First-principles data

Ga4S4TeSe in Imm2 | DFT (r2SCAN) | bulk modulus 31 GPa
CuAu2Ta in P4mm | DFT (PBEsol) | bulk modulus 187 GPa
Au2RbCsO4 in Amm2 | MACE-MPA-0 (machine-learned potential) | bulk modulus 34 GPa
CuIr in R-3m | MACE-MPA-0 (machine-learned potential) | bulk modulus 248 GPa
Au2Y3 in Cmmm | DFT (PBEsol) | bulk modulus 63 GPa
Zr2Na4Se3S3 in Cm | DFT (r2SCAN) | bulk modulus 38 GPa
NbTaC in Fmmm | DFT (PBEsol) | bulk modulus 277 GPa
Au2Mg2Ba in I4/mmm | hybrid DFT (HSE06) | bulk modulus 45 GPa
Ga3MgBa in I-4m2 | DFT (PBEsol) | bulk modulus 48 GPa
Ag3ScSr2 in P4/mmm | PET-OMat-S (machine-learned potential) | bulk modulus 40 GPa
alpha-CdSO4 in Pmn21, at 8 GPa | DFT (r2SCAN) | bulk modulus 121 GPa
WCaRaBaO6 in F-43m | vdW-DF2 | bulk modulus 106 GPa
TaB (tantalum monoboride) in Cmcm | DFT (r2SCAN) | bulk modulus 300 GPa; vs expt.: bulk modulus = 302 GPa (compression measurement)
In2Sc2O in R-3m | MACE-MPA-0 (machine-learned potential) | bulk modulus 75 GPa
Zn3LaAl2 in P6/mmm | DFT (PBEsol) | bulk modulus 77 GPa
Ni2W in Immm | PET-OMAD-S (machine-learned potential) | bulk modulus 256 GPa
NbOIBr in P1 | HSE06+D3(BJ) | bulk modulus 34 GPa
Ta2BaNaO6 in P4/mmm | SevenNet-0 (machine-learned potential) | bulk modulus 178 GPa
YClIBr in C2 | PET-OMat-S+D3(BJ) (machine-learned potential) | bulk modulus 10 GPa
AlGa2NAs2 in I-4m2 | DFT (PBEsol) | bulk modulus 91 GPa
BaSrSbCl in R3m | PET-MAD-S 1.6 (machine-learned potential) | bulk modulus 25 GPa
cubic strontium fluoride, started as Pnma | DFT (PBEsol) | bulk modulus 74 GPa; vs expt.: bulk modulus = 71.4 GPa (adiabatic)
SnSi3Ge2N8 in Pm | hybrid DFT (HSE06) | bulk modulus 202 GPa
GaIn2TeSe2 in P3m1 | rVV10 | bulk modulus 28 GPa